DFT (LDA) run on ZnGaAlO4 (R3m), +1.12% shear strain between [11-20] and [1-100] finished: average electron effective mass = 0.28 mₑ
PET-OMAD-S (machine-learned potential) run on Si3Sb4 (P63/m, #176), +1.5% uniaxial strain along [1-100] finished: E_strained − E_unstrained = 0.473 meV per atom, axial stress under uniaxial loading (tensile positive) = 0.336 GPa
PET-OMat-S+D3(BJ) (machine-learned potential) run on hexagonal lanthana (P-3m1, #164) finished: elastic stiffness coefficient c44 = 59.68 GPa
PW91 run on Cd7S6Se (R3m, #160), -0.5% biaxial strain in the (0001) plane finished: average electron effective mass = 0.11 mₑ
DFT-PBEsol run on Pd2Ni5 (R-3m), no spin finished: unit-cell edge length a = 2.579 angstrom, cell parameter along the c axis = 42.75 angstrom, mass per unit volume = 10.25 g/cc, average distance from each atom to its closest neighbor = 2.461 angstrom
HSE06@PBE run on Cd2ZnTe3 (I-4m2, #119), -3% uniaxial strain along [001] finished: computed electronic band gap = 1.60 eV
PW91 run on NiAs2O6 (P-31m), +1% biaxial strain in the (0001) plane finished: highest spin magnetic moment among all atomic sites = 1.641 μ_B; vs measured: unstrained NiAs2O6 (P-31m): ordered moment = 2.11 μB (for Ni, neutron powder diffraction)
DFT (LDA) run on CuAu-ordered InGaSb2 finished: mean atomic volume = 30.7 Å³ per atom
PET-OMAD-S (machine-learned potential) run on KLiCu2Te2 (P-3m1, #164) finished: formation energy per atom = -0.54 eV per atom
DFT-PBEsol run on MoSSe, sheet, +4.8% biaxial strain in its plane finished: average distance from each atom to its closest neighbor = 2.465 angstrom, distance between the outermost atomic planes = 3.329 angstrom, shortest Mo nearest-neighbour distance = 2.422 angstrom, maximum first-shell bond length around molybdenum = 2.554 angstrom
SevenNet-l3i5 (machine-learned potential) run on CuIrNiAl (R3m, #160) finished: elastic stiffness coefficient c44 = 36.34 GPa
AM05 run on AuAlSbCl (R3m, #160), at 1.5 GPa finished: electronic density of states near the Fermi level (within about 0.2 eV) = 0.352 states/eV per atom, Fermi-surface average of v_F = 7.031 10⁵ m/s
MACE-MPA-0 (machine-learned potential) run on TiMo (Cmmm, #65) finished: bulk elastic modulus = 180 GPa
MACE-MPA-0 (machine-learned potential) run on Na2MgSiO4 (C2221, #20) finished: lowest zone-center optical phonon frequency (negative if imaginary) = 57.01 1/cm
DFT (r2SCAN) run on theta-CuGa2 (P4/mmm, #123), +4.5% biaxial strain in the (001) plane, other dimensions held finished: electronic density of states near the Fermi level (within about 0.2 eV) = 0.302 states/eV per atom, Fermi-surface average of v_F = 10.68 10⁵ m/s, average in-plane normal stress (+ tensile, − compressive) = 6.516 GPa
DFT-PBEsol run on Ga5As4Sb (Imm2, #44) finished: unit-cell edge length a = 4.073 angstrom, unit-cell parameter b = 20.34 angstrom, cell parameter along the c axis = 5.739 angstrom, mass per unit volume = 5.378 g/cc, average distance from each atom to its closest neighbor = 2.467 angstrom, shortest As nearest-neighbour distance = 2.449 angstrom